With PBE, we obtain for KAgN2O4 (Cm) a mean distance from the K site to its 6 nearest neighbours of 2.850 Å.
With LDA, we obtain for ScBN2 (Cmm2, No. 35) (remark: doubtful: it includes the strain energy of another functional's geometry) a formation energy of -0.85 eV/atom.
With optB88-vdW, we obtain for zinc-blende InSb (+1% uniaxial strain along [001]) a volume of 37.0 Å³/atom. Experiment gives unstrained InSb (F-43m) a volume of 33.85 Å³/atom (diffraction).
Calculations on La2GaInO6 (R-3, No. 148) with HSEsol yield a calculated band gap of 4.61 eV.
With LDA, we obtain for SnSi3C4 (P-43m) a bulk modulus of 205 GPa.
Calculations on Si3C2Ge (Imm2) (+0.8% uniaxial strain along [100]) with PET-MAD-S 1.6 (machine-learned potential) yield a volume of 13.1 Å³/atom.
With r2SCAN, we obtain for Ag3Cu3Sn2 (Pm, No. 6) (+1.5% biaxial strain in the (001) plane, other dimensions held) a calculated band gap of 0.00 eV.
Calculations on InGa3O6 (Cm, No. 8) with PBEsol yield a volume of 11.5 Å³/atom.
Calculations on Cr (Im-3m) with revPBE (remark: doubtful) yield a density of states within about 0.2 eV of the Fermi level of 0.705 states/eV per atom, a mean Fermi velocity of 5.145 10⁵ m/s, a shear modulus (Hill average) of 125.1 GPa, a Young's modulus (Hill average) of 321.4 GPa, an elastic constant C11 of 478.0 GPa and an elastic constant C12 of 133.8 GPa. Measurements on it find a shear modulus of 117 GPa (bcc), a Young's modulus of 279 GPa (300 K, bulk), a C11 of 350 GPa (single crystal, 293 K) and a C12 of 67.8 GPa (single crystal, 300 K).
Calculations on SiO2 (Cc, No. 9) with PBEsol yield a volume of 15.5 Å³/atom. As measured, it has a volume of 14.74 Å³/atom (diffraction).
With PBEsol, we obtain for Ag3Hg (Pm-3m, No. 221) a bulk modulus of 110 GPa.
Calculations on a sheet of WMoS4 with RPBE yield an ionization energy of 5.61 eV.